DFT results

In2GaAlP4 (indium gallium aluminum phosphide) [P-4m2], +1% biaxial (001) strain at constant perpendicular cell length by r2SCAN → m_e* 0.14 m_e
ordered Si0.125Ge0.875 [Amm2], applied [100]–[010] shear of +1.2% by PBE → strain-induced change in total energy 0.345 meV atom⁻¹, shear component of the stress tensor 0.398 GPa
Nb-W-Mo compound NbWMo3 [Fmm2], under biaxial strain of -1% in the (001) plane by PBEsol → a-axis length 3.127 angstrom, lattice parameter b 4.427 angstrom, cell parameter along the c axis 22.56 angstrom, theoretical density 12.01 g cm⁻³, average distance from each atom to its closest neighbor 2.709 angstrom, min. Mo–1NN distance 2.707 angstrom
ordered Si0.5Ge0.5 [Cm], under biaxial strain of -1.6% in the (001) plane by PBE → a-axis length 20.69 angstrom, lattice parameter b 3.908 angstrom, cell parameter along the c axis 6.758 angstrom, theoretical density 3.886 g cm⁻³, average distance from each atom to its closest neighbor 2.390 angstrom, min. Si–1NN distance 2.359 angstrom
TiSiN2O [Cm] by SevenNet-0 (machine-learned potential) → mean atomic volume 13.4 Å^3/atom
NaFeAs (sodium iron arsenide) [P4/nmm], -2% strain applied along the [001] axis by PBE (remark: doubtful) → frequency of the lowest Γ-point optical mode (negative values denote imaginary frequencies) 140.2 cm-1
SnO2 (tin oxide) [P4_2/nmc], cell parameters taken from ZrO2 by PBEsol → frequency of the lowest Γ-point optical mode (negative values denote imaginary frequencies) -84.40 cm-1
SnO (tin oxide) [Pmn2_1] by GW (G₀W₀@PBE) → computed band gap 2.02 eV; vs experimental value: SnO (P4/nmm): band gap 0.7 eV
Ag2CdIn2S5 [P3m1] by PBE+D3(BJ) → computed band gap 0.00 eV
Ge5Si [Imm2], +0.5% biaxial strain in the (001) plane by r²SCAN0 → computed band gap 1.72 eV
Ga3As2Sb [I-4m2] by r2SCAN (remark: doubtful: it includes the strain energy of another functional's geometry) → enthalpy of formation -0.34 eV per atom
4H-SiC, P63mc (form 2) before relaxation by MEAM (force field) → mean atomic volume 10.4 Å^3/atom; vs experimental value: SiC (R3m): volume 10.33 Å³/atom (diffraction)
PbAs2Se2Te2 [R-3m] by LDA → mean atomic volume 25.9 Å^3/atom
GeBiSbTe4 [R3m], +1.6% strain applied along the [1-100] axis by rev-vdW-DF2 (remark: doubtful) → electronic density of states near the Fermi level (within about 0.2 eV) 0.187 states/eV per atom
Pd [Fm-3m] by PBEsol → elastic constant C44 86.09 GPa; vs experimental value: C44 71.2 GPa (0 K, low-temperature limit)
ordered AlP0.5As0.5 [P3m1], under biaxial strain of +0.75% in the (0001) plane by PBEsol → computed direct band gap 2.028 eV